DFT results

Measurements on GdNbO4 (monoclinic fergusonite, C2/c) find a band gap of 4.93 eV (powder, UV-vis diffuse reflectance). At the PBE0 level, GdNbO4 (I4_1/amd) shows a calculated band gap of 6.4 eV.
At the CAM-B3LYP level, ZrSiC2 (Cm) shows a calculated band gap of 3.8 eV.
In the lab, unstrained Bi2Te3 (R-3m) shows a band gap of 0.15 eV (0 K). At the HSE06+D3(BJ) level, rhombohedral Bi2Te3 (uniaxially strained by +1.5% along [11-20]) shows a calculated band gap of 0.5 eV.
According to rev-vdW-DF2, LaTaO4 (Cmc21) (+1% uniaxial strain along [010]) has a calculated band gap of 3.4 eV.
At the HSE06 level, Fe5Al2 (R-3m) shows a calculated band gap of 0.0 eV.
Measurements on GaAs0.5Sb0.5 (alloy, F-43m) at ambient pressure find a band gap of 0.81 eV. At the r2SCAN+rVV10 level, ordered GaAs0.5Sb0.5 (P3m1) (external pressure of 8 GPa) shows a calculated band gap of 0.0 eV.
According to r2SCAN, palmierite-type Ba3Nb2O8 (ε_biax = -3% in the (10-10) plane) has a calculated band gap of 5.2 eV.
Experiment gives unstrained LiNbO3 (trigonal, R3c) a band gap of 4.0 eV. According to HSE06, ilmenite-type LiNbO3 (R-3) (under +4.5% shear between [1-100] and [11-20]) has a calculated band gap of 5.4 eV.
According to DD-r2SCANH, Rb2LiRhBr6 (P-3m1) (uniaxially strained by +3% along [11-20]) has a calculated band gap of 4.3 eV.
At the HSE12 level, La3Fe2RuCo6 (C2/m) shows a calculated band gap of 0.0 eV.
At the rSCAN level, LaNiZnGe2 (I-4m2) shows a calculated band gap of 0.0 eV.
At the HSEsol level, LiScPtSn (F-43m) (ε_biax = +3% in the (001) plane) shows a calculated band gap of 0.9 eV.
According to HSE06, ordered ZnSe0.6S0.2Te0.2 (Cm) (ε_biax = +1% in the (001) plane) has a calculated band gap of 2.0 eV.
At the HSE06 level, chalcopyrite BeGeP2 shows a calculated band gap of 1.6 eV.
According to evGW0@r2SCAN, Li2ScTlS2Se2 (P1) has a calculated band gap of 3.3 eV.
According to HSE06, NiBi2 (C2/m) (uniaxially strained by +2.4% along [001]) has a calculated band gap of 0.0 eV.